Simulation summary

formula & symmetry & case & method & remark & result & experiment \\
\hline
MgGeN$_{2}$ & P3m1 & neutral vacant Mg site, 36-atom simulation cell & HSE06@PBE & doubtful & net magnetic moment of the simulation cell (spin only) 2 Bohr magnetons & - \\
orthorhombic GeS & Pnma & nanosheet, 1 ML & LDA & - & electron affinity χ 3.83 eV & GeS (Pnma): electron affinity 4.11 eV (photoemission ionisation energy minus band gap) \\
TaVSn$_{2}$S$_{6}$TeSe & P3m1 & - & rVV10 & - & density ρ 5.189 g/cc; mean distance to the closest neighbouring atom 2.569 Å; unit-cell edge length a 3.627 Å; c 24.39 Å; average nearest-neighbor distance around Ta (CN = 3) 2.529 Å; average nearest-neighbor distance around V (CN = 3) 2.374 Å & - \\
HfZrN$_{2}$ & P-6m2 & neutral antisite Zr on the Hf sublattice, biaxial ε$_{∥}$ = -1.2% on (0001), 36 atoms/cell & PBEsol & - & average outward displacement of the defect's nearest neighbors 0.021 Å; greatest distance moved by any host atom 0.021 Å & - \\
Mg$_{3}$I$_{5}$Cl & P31m & - & r2SCAN+D3(BJ) & - & Voigt–Reuss–Hill shear modulus 9.84 GPa; isotropic Young's modulus in the Voigt–Reuss–Hill (VRH) scheme 24.81 GPa; mixing enthalpy with respect to P-3m1 MgI$_{2}$ and P-3m1 MgCl$_{2}$ 21.32 meV per atom; Poisson's ratio ν$_{H}$ in the Hill approximation 0.260 & - \\
B2 AlCo & Pm-3m & - & MEAM (force field) & - & cell volume per atom 11.7 Å^3/atom & - \\
Si$_{3}$GeO$_{8}$ & P2 & - & SevenNet-0+D3(BJ) (machine-learned potential) & - & cell volume per atom 8.1 Å^3/atom & - \\
Mg$_{5}$CdO$_{6}$(100) surface & C2/m & 4.6 Å slab & PBE & - & surface formation energy 2.31 J/m² & - \\
Heusler TiRu$_{2}$Al(110) surface & - & 4.3 Å slab & LDA & - & calculated band-gap energy 0.00 eV & - \\
WS$_{2}$ & - & neutral antisite S on the W sublattice in a sheet, W-rich environment, 36 atoms per supercell & PBE & doubtful: it includes the strain energy of another functional's geometry & formation enthalpy 7.69 eV & - \\
Mg$_{3}$Zn$_{3}$Se$_{5}$O & R3 & - & PBEsol & - & unit-cell edge length a 6.862 Å; c 18.93 Å & - \\
SeO$_{3}$ & C2/m & - & PBE+D3(BJ) & - & cell volume per atom 12.1 Å^3/atom & SeO3 (P-421c): volume 15.32 Å³/atom (diffraction) \\
LaB$_{12}$(001) surface & Fm-3m & 3.8 Å slab & PBE & - & density of states N(E) averaged over approximately E$_{F}$ ± 0.2 eV 0.199 states/eV per atom & - \\
fluorite-type Al$_{2}$Cu(111) surface & - & 16.5 Å slab & WC & - & density of states N(E) averaged over approximately E$_{F}$ ± 0.2 eV 0.422 states/eV per atom & - \\
BiSeI(010) surface & Pnma & 4.2 Å slab & LDA & - & VBM depth below vacuum 6.28 eV & BiSeI (Pnma): ionisation energy 6.3 eV (approximate; BiOI contamination observed on sample surface) \\
MgZn$_{4}$S$_{5}$(11-20) surface & R3m & 3.9 Å slab & PBE & - & electron affinity χ 3.23 eV & - \\